Computed values

GGA-PBEsol predicts that intermetallic PtAu (R-3m) (remark: without LO-TO splitting) has an ω_max(Γ) of 175 cm^-1.
GGA-PBE gives hcp Cd (P6_3/mmc) (+1.5% biaxial (10-10) strain at constant perpendicular cell length) a Fermi velocity averaged over the Fermi surface of 11.98 10⁵ m/s, a direction-averaged ωp of 8.115 eV, a directionally averaged resistivity–mean free path product of 10.67 10⁻¹⁶ Ω m² and an average in-plane normal stress (+ tensile, − compressive) of 1.632 GPa.
GGA-PBEsol predicts that chalcopyrite InAgTe2 has a lattice parameter along the a axis of 6.431 angstrom, a cell parameter along the c axis of 12.77 angstrom, a mass density of 6.010 g/cm³, an average nearest-neighbor distance ⟨dNN⟩ of 2.762 angstrom and a mean In–neighbor distance (4 nearest neighbors) of 2.812 angstrom. Experimentally, it has a = 6.42, c = 12.59 Å (chalcopyrite, 298 K) and a density of 6.08 g/cm³ (chalcopyrite).
GGA-PBE gives antifluorite Li2S (remark: without LO-TO splitting) an ω_max(Γ) of 373 cm^-1. In experiments on it, the highest zone-centre phonon is 373 cm⁻¹ (powder, Raman spectroscopy).
LDA gives Ba2N (barium nitride) (R-3m) (+3% biaxial (0001) strain at constant perpendicular cell length) a calculated energy band gap of 0.00 eV. Measurements on unstrained Ba2N (R-3m) find a band gap of 0 eV (metallic, no gap).
GGA-PBEsol gives NaLiNb2O6 (sodium lithium niobium oxide) (R3) a mass density of 4.352 g/cm³, an average nearest-neighbor distance ⟨dNN⟩ of 1.962 angstrom, a lattice parameter along the a axis of 5.273 angstrom, a cell parameter along the c axis of 14.82 angstrom, a mean Li–neighbor distance (6 nearest neighbors) of 2.239 angstrom and a mean Na–neighbor distance (6 nearest neighbors) of 2.358 angstrom.
LDA predicts that L21 InAu2Sc has a density of states N(E) averaged over approximately EF ± 0.2 eV of 0.432 states/eV per atom and a Fermi velocity averaged over the Fermi surface of 7.312 10⁵ m/s.
LDA (VWN) gives zinc-blende AlP (F-43m) an electron effective mass of 0.32 m₀.
PET-OMAD-S (machine-learned potential) predicts that HfAl3B8 (hafnium aluminum boride) (P6/mmm) has a G_Hill of 116.9 GPa, a Young's modulus (Voigt–Reuss–Hill average) of 291.6 GPa, an elastic stiffness constant C11 of 495.6 GPa, an elastic stiffness constant C12 of 122.4 GPa, an elastic stiffness constant C13 of 32.83 GPa and an elastic stiffness constant C33 of 393.4 GPa.
GGA-PBEsol predicts that Hf4CN3 (Pm-3m) has a density of states N(E) averaged over approximately EF ± 0.2 eV of 0.256 states/eV per atom, a G_Hill of 190.4 GPa, a Young's modulus (Voigt–Reuss–Hill average) of 466.4 GPa, an elastic stiffness constant C11 of 627.4 GPa, an elastic stiffness constant C12 of 110.4 GPa and an elastic stiffness constant C44 of 154.9 GPa.
GGA-PBEsol gives zinc-blende ZnSe (F-43m) (+2.4% biaxial strain in the (001) plane) an energy relative to the unstrained structure of 5.773 meV/atom and an average in-plane normal stress (+ tensile, − compressive) of 1.745 GPa.
SevenNet-0+D3(BJ) (machine-learned potential) gives BN (F-43m) (-1.5% (001) biaxial strain) a lowest zone-centre optic mode frequency (negative when imaginary) of 806.4 cm^-1.
LDA predicts that SnCl4 (tin chloride) (I4/mmm) has a volume of 24.6 A^3/atom.
GGA-PBEsol predicts that MgCaSi2O6 (R-3) has a G_Hill of 77.70 GPa, a Young's modulus (Voigt–Reuss–Hill average) of 195.1 GPa, an elastic stiffness constant C11 of 360.7 GPa, an elastic stiffness constant C12 of 90.90 GPa and an elastic stiffness constant C13 of 32.64 GPa. In the lab, MgCaSi2O6 (Ca-pyroxene, C2/c) shows a shear modulus of 67 GPa. In the lab, MgCaSi2O6 (diopside, C2/c) shows a Young's modulus of 170 GPa (sintered bioceramic).
r²SCAN predicts that NiCuAl (I4mm) has a density of states N(E) averaged over approximately EF ± 0.2 eV of 0.436 states/eV per atom, a Fermi velocity averaged over the Fermi surface of 6.671 10⁵ m/s, a direction-averaged ωp of 6.956 eV, an in-plane Drude plasma frequency of 6.949 eV, a bare c-axis plasma frequency ωp,c of 6.969 eV and a directionally averaged resistivity–mean free path product of 7.408 10⁻¹⁶ Ω m².
r²SCAN gives CrB-type CaSi (at p = 6 GPa) (remark: doubtful) a Fermi velocity averaged over the Fermi surface of 3.578 10⁵ m/s.
r²SCAN gives ZrMo2CN2 (P3m1) a density of states N(E) averaged over approximately EF ± 0.2 eV of 0.480 states/eV per atom, a direction-averaged ωp of 4.909 eV, an in-plane Drude plasma frequency of 5.650 eV, a bare c-axis plasma frequency ωp,c of 2.908 eV, a directionally averaged resistivity–mean free path product of 9.935 10⁻¹⁶ Ω m² and an in-plane ρ0 × λ (⊥ c) of 7.657 10⁻¹⁶ Ω m².
RPBE predicts that Al (Fm-3m) (+1% biaxial (110) strain at constant perpendicular cell length) has a calculated energy band gap of 0.00 eV. Experiment gives unstrained Al (Fm-3m) a band gap of 0 eV (a metal, no gap).
PET-OMat-S (machine-learned potential) gives WC-type TaN (+2.25% [1-100] uniaxial strain) a lowest zone-centre optic mode frequency (negative when imaginary) of 478.6 cm^-1.
r²SCAN gives WSiAs (P4/nmm) a formation energy per atom of -0.05 eV/atom.
optB88-vdW gives B2 YAu (Pm-3m) a volume of 23.1 A^3/atom. Experimentally, it has a volume of 22.54 Å³/atom (diffraction).
GGA-PBEsol predicts that cubic SnMg2 (at p = 1 GPa) (remark: without LO-TO splitting) has an ω_max(Γ) of 223 cm^-1. Experimentally, SnMg2 (antifluorite, Fm-3m) at ambient pressure has a highest zone-centre phonon of 221 cm⁻¹ (ceramic, 300 K, Raman spectroscopy).
GGA-PBEsol gives ZrAg (P4/nmm) (on the lattice of TiAg) a calculated energy band gap of 0.00 eV.
GGA-PBEsol gives ordered Mg0.5Zn0.5Se (P3m1) an electron effective mass of 0.13 m₀.